tetragonal Mn2Cu2N (space group P4/mmm) by DFT (LDA) => atomic volume 10.8 Å³ per atom
orthorhombic CaEuFe4Si4 (space group Cmmm), -3% isotropic strain within the (010) plane by DFT (r2SCAN) (remark: doubtful) => atomic volume 15.3 Å³ per atom
fergusonite gadolinium niobate, uniaxial strain ∥ [010]: +1% by hybrid DFT (HSE06) => magnetic moment per atom 1.17 μ_B/atom
C16H10CdN4O2 (space group P-1) by HSE06+D3(BJ) => CBM effective mass 6.13 m_0
monoclinic NbSnSSe3 (space group Cm) by rev-vdW-DF2 => formation energy from the elements -0.61 eV/atom
wolframite-type MgWO4 (space group P2/c), +1.5% uniaxial strain along [100], other dimensions held by DFT-PBEsol => softest optical mode frequency at q = 0 (negative if unstable) 97.79 1/cm, average high-frequency dielectric constant 4.400, directionally averaged long-wavelength refractive index 2.098; vs experiment: unstrained MgWO4 (P2/c): refractive index 1.988 (at 633 nm, least principal value, prism coupler)
rhombohedral ZnSnS3 (space group R-3) by DFT-PBEsol => compression modulus 36 GPa
tetragonal BaLaS2Br (space group P4/nmm) by DFT (r2SCAN) => atomic volume 30.2 Å³ per atom
Sr2AgHgBi2 (space group P3m1) by DFT (LDA) => DOS within ~0.4 eV of EF 0.266 states/eV per atom
Zr2MoGe2 (space group P4/mbm) by PET-OMAD-S (machine-learned potential) => atomic volume 17.4 Å³ per atom
Zr2Au4Ag3 (space group C2/m) by hybrid DFT (HSE06) => DOS within ~0.2 eV of EF 0.310 states/eV per atom
Cs2FeBrF6 (space group I4/mmm), spins alternating (110) planes by LDA+U (remark: doubtful: the cells may differ in a second way, such as a distortion that only some of them made, so their differences needn't come from the stated change) => atomic volume 17.7 Å³ per atom